Computed values

crystal, symmetry, case, theory, remark, result, lab value
K2BaTa2O7, I4/mmm, at 4 GPa, TPSSh, -, computed band gap 3.04 eV, -
CaMoO4, P2/c, -, DFT (r2SCAN), -, volume 12.8 Å³/atom, CaMoO4 (I41/a): volume = 12.98 Å³/atom (diffraction)
tetragonal Sn4PtIr, P4/mmm, -, HSEsol+SOC, -, density of states within about 0.2 eV of the Fermi level 0.212 states/eV per atom, -
trigonal Ga3InTe3S, P3m1, -1% biaxial strain in the (0001) plane, r2SCAN+D3(BJ), -, volume 29.0 Å³/atom, -
cubic PbMn3, Pm-3m, -, HISS, not the ground state, lowest optical phonon at the zone centre (negative if imaginary) 111.1 cm⁻¹, -
hexagonal CdMgBa, P-6m2, -, SG4, -, volume 31.8 Å³/atom, -
tetragonal ordered In0.5Al0.5Ge, P4/mmm, -, rev-vdW-DF2, -, computed band gap 0.00 eV, -
monoclinic ZrNiCu2O4, P2/m, -, PBEsol+SOC, -, net magnetic moment 0.25 μB/atom, -